Calculated properties

N12 predicts that Zn8S6SeTe (No. 160) has a computed smallest direct gap of 0.380 eV. DFT (PBEsol) predicts that NbRhPb (No. 216) (remark: without LO-TO splitting) has a top optical phonon of 209 cm-1. HSE06 hybrid DFT gives LiBaAlSb2 (No. 119) a computed band gap of 0.84 eV. HSE06 hybrid DFT gives YZrZn2 (No. 123) a density of states within about 0.2 eV of the Fermi level of 0.576 states/eV per atom, a mean Fermi velocity of 3.335 10⁵ m/s, a shear modulus (Hill average) of 45.57 GPa, a Young's modulus (Hill average) of 115.5 GPa, an elastic constant C11 of 115.7 GPa and an elastic constant C12 of 67.29 GPa. MACE-MPA-0 (machine-learned potential) gives CaZrHf2O7 (No. 5) a bulk modulus of 104 GPa. r2SCAN meta-GGA gives CsVS2 (C2/c) (on the lattice of CsVSe2) a density of states within about 0.2 eV of the Fermi level of 0.365 states/eV per atom, a spin polarisation near the Fermi level of 100 % and a largest spin moment on one atom of 1.786 μB. AM05 gives ZrTiNbAu (P4mm) (remark: doubtful) a mean Fermi velocity of 3.294 10⁵ m/s. PBEsol+DMFT predicts that V2ZnN (No. 194) has a largest lasting moment of a d shell in the paramagnet of 0.221 μB, a largest instantaneous moment of a d shell of 1.865 μB and a mass enhancement of the quasiparticles of 1.335. r2SCAN meta-GGA gives LaTe2 (No. 12) (+1.5% strain along the [100] axis, no transverse cell relaxation) a mean distance to the nearest neighbour of 3.127 Å, a shortest distance from Te to its first shell of neighbours of 2.858 Å and a longest distance from Te to its first shell of neighbours of 3.387 Å. r2SCAN meta-GGA gives Ba2CuO3 (No. 71) (uniaxial strain ε = -0.5% along [001]) a lowest optical phonon at the zone centre (negative if imaginary) of 89.24 cm⁻¹. r2SCAN+SOC gives Au2ZnSiS4 (I-42m) a volume of 20.3 Å³/atom. EAM (force field) gives ZrPtNi4 (No. 216) (P = 2.5 GPa) a volume of 12.5 Å³/atom. DFT (PBEsol) predicts that LuSbO4 (No. 15) has a mean electron mass of 0.33 m_e. DFT (PBEsol) predicts that NbNiGe (No. 216) (remark: doubtful: two programs disagree under PBEsol) has a phonon-limited resistivity at 300 K of 90.6 μΩ cm. HSE06 hybrid DFT predicts that MgAg2SnTe4 (I-4) (-2.4% uniaxial strain along [100]) (remark: without LO-TO splitting) has a top optical phonon of 248 cm-1. MN12-SX predicts that bromellite (BeO) has a computed band gap of 9.59 eV. When BeO (P63mc) is measured, the band gap is 10.6 eV (wurtzite). r2SCAN meta-GGA gives BaLaAu2Sn2 (P-3m1) (+1.5% uniaxial strain along [0001]) a volume of 29.1 Å³/atom. DFT (PBEsol) gives MnNiCu2 (No. 139) (in the unit cell of MnPtCu2) a lowest optical phonon at the zone centre (negative if imaginary) of 148.1 cm⁻¹. HSE06 hybrid DFT predicts that InGa2AlSb4 (No. 38) ((100)-plane biaxial strain: -3%, cell clamped out of plane) has a computed band gap of 0.86 eV. PET-MAD-S 1.6 (machine-learned potential) predicts that Y2Ga2AlAs5 (R3m) has a volume of 27.1 Å³/atom. r2SCAN meta-GGA gives TaNb2Cr2Mo (No. 65) (biaxially strained by +1.2% in the (010) plane) (remark: without LO-TO splitting) a top optical phonon of 253 cm-1. PBEsol+DMFT predicts that Ti2TaAl9 (No. 69) has a largest lasting moment of a d shell in the paramagnet of 0.140 μB, a largest instantaneous moment of a d shell of 1.661 μB and a mass enhancement of the quasiparticles of 1.110. HSE06 hybrid DFT gives Mo4Al3 (P6/mmm) (on the lattice of Nb4Al3) (remark: doubtful: the average over energy may be far from the value at the Fermi level itself, and can even change the other way) a density of states within about 0.2 eV of the Fermi level of 0.524 states/eV per atom. PET-MAD-S 1.6 (machine-learned potential) predicts that Mo5Al (P2/m) has a volume of 15.4 Å³/atom.